First-principles data

Within DFT (PBEsol), Re3B in Cmcm (-0.5% biaxial strain in the (001) plane) is found to have a mean atomic volume of 12.2 Å³/atom. Measurements on unstrained Re3B (Cmcm) find a volume of 12.21 Å³/atom (diffraction). Within PBE+D3, elemental selenium in P3_121 is found to have a C33 of 81.91 GPa, a C44 of 28.88 GPa, a Poisson's ratio (Voigt–Reuss–Hill average) of 0.211, a longitudinal sound velocity vl (polycrystalline) of 2.985 km s⁻¹, a vt (polycrystal) of 1.807 km s⁻¹ and a Debye temperature (elastic) of 199.1 K. As measured, it has a C33 of 74.1 GPa (hexagonal, single crystal, 300 K), a C44 of 14.9 GPa (hexagonal, single crystal, 300 K), a Poisson's ratio of 0.27, a longitudinal speed of sound of 3350 m/s, or 3.35 km/s (293 K) and a Debye temperature of 150 K (hexagonal, low-temperature value). As measured, Se (amorphous) has a transverse speed of sound of 0.96 km/s (290 K). Within DFT (PBE), Hf2ZrSnO8 in I-42m is found to have a mean atomic volume of 11.6 Å³/atom. Within r2SCAN meta-GGA, PdAuSn8 in C222 is found to have a density of states N(E) averaged over approximately EF ± 0.2 eV of 0.340 states/eV per atom. ordered Mg0.5Zn0.5SnO3 in R3 was studied in PBE+D3(BJ), where its conduction-band effective mass equals 0.22 m0. BaSrRuHfO6 in F-43m was studied in MACE-MPA-0 (machine-learned potential), where its lowest ω_opt(Γ) (< 0 if imaginary) equals -37.98 cm-1. ordered SnS0.5Se0.25Te0.25 in I-4m2 was studied in r2SCAN meta-GGA, where its calculated density equals 5.662 g/cm^3, its ⟨dNN⟩ equals 2.905 Å, its unit cell dimension a equals 6.043 Å, its unit-cell parameter c equals 11.97 Å and its average of the 6 shortest interatomic distances from the Sn site equals 3.014 Å. Within DFT (PBEsol), ZrSi4C3Ge2 in R3m is found to have a density of states N(E) averaged over approximately EF ± 0.2 eV of 0.317 states/eV per atom. TiMo2N3 in P6_3/mmc was studied in BLYP, where its density of states N(E) averaged over approximately EF ± 0.4 eV equals 0.382 states/eV per atom. Within TPSS, ordered Ta0.5Nb0.5N in P-6m2 (remark: doubtful) is found to have a density of states N(E) averaged over approximately EF ± 0.2 eV of 0.063 states/eV per atom. ordered ScIn0.5Ga0.5O3 in P-6m2 was studied in MACE-MPA-0+D3(BJ) (machine-learned potential), where its bulk elastic modulus equals 167 GPa. KBe2BO3F2 in R-3c (+2.4% uniaxial strain along [0001], other dimensions held) was studied in DFT (PBEsol), where its ⟨dNN⟩ equals 1.603 Å, its shortest F nearest-neighbour distance equals 1.536 Å and its longest center-to-vertex distance in the F coordination polyhedron equals 1.536 Å. Within MACE-MPA-0 (machine-learned potential), ordered SnS0.5Se0.5 in R-3m is found to have a G_Hill of 19.68 GPa, an E_Hill of 52.35 GPa, a C11 of 75.65 GPa, a C12 of 32.92 GPa, a C13 of 44.31 GPa and a C33 of 67.78 GPa. nevskite (bismuth monoselenide) (+1.6% biaxial strain in the (0001) plane) was studied in PBE+D3(BJ), where its strain energy per atom equals 3.321 meV/atom and its ⟨σ∥⟩ (tension positive) equals 1.191 GPa. Co4FePt3 in I4/mmm was studied in DFT (PBEsol) (remark: doubtful), where its degree of spin polarisation around EF equals -70.94 %. Within PET-OMat-S (machine-learned potential), TiTaWCo9 in P3m1 (remark: without LO-TO splitting) is found to have a highest Γ-point phonon frequency of 279 cm-1. SnPbSeTe in Pmm2 was studied in DFT (PBE), where its mean atomic volume equals 32.5 Å³/atom. Within GFN1-xTB (tight binding), titanium(IV) oxide in P3_221 (+1.6% biaxial strain in the (0001) plane) is found to have a mean atomic volume of 17.2 Å³/atom. In the lab, unstrained TiO2 (P42/mnm) shows a volume of 10.40 Å³/atom (diffraction). ScInAlN3 in Cm (-3.6% biaxial strain in the (001) plane) was studied in HSE06 hybrid DFT, where its calculated minimum direct band gap equals 2.999 eV. Within r2SCAN meta-GGA, GaTiO3 in Pm-3m is found to have a mean atomic volume of 11.3 Å³/atom. Within DFT-LDA, Y2Sc3N5 in R-3m (-0.5% biaxial strain in the (0001) plane) is found to have a mean atomic volume of 12.0 Å³/atom. Within mBJ, MgCd3Zn2Te6 in P3m1 (+1% biaxial strain in the (0001) plane) is found to have a calculated minimum direct band gap of 2.003 eV. Within DFT (PBEsol), In3GaAl3P7 in Cm (on the lattice of In3GaAl3As7) is found to have a conduction-band effective mass of 0.07 m0. Within AM05, a 2D sheet of germanium(II) sulfide is found to have an ionization energy of 4.62 eV.